Task: estimate the HSE06 result for NbO$_4$Y [I4$_1$/amd, no. 141].
Answer: calculated energy band gap 5.7 eV
In the lab, NbO4Y (C2/c) shows a band gap of 4.4 eV (transmittance).

Q: What does AM05+SOC give for BaF$_6$Ir [R$\bar{3}$m, no. 166] (+0.75% isotropic strain within the (11$\bar{2}$0) plane) (remark: doubtful: the run may have ended in a false, metastable or unconverged electronic or spin state)?
A: The net magnetization is 0.0 μB/atom.

Task: estimate the r²SCAN result for AuClCsRb [F$\bar{4}$3m, no. 216].
Answer: average electron effective mass 0.49 m0

Q: What does MS0 give for Br$_3$Cl$_3$Cs$_2$Li$_4$ [I222, no. 23]?
A: The average electron effective mass is 0.56 m0.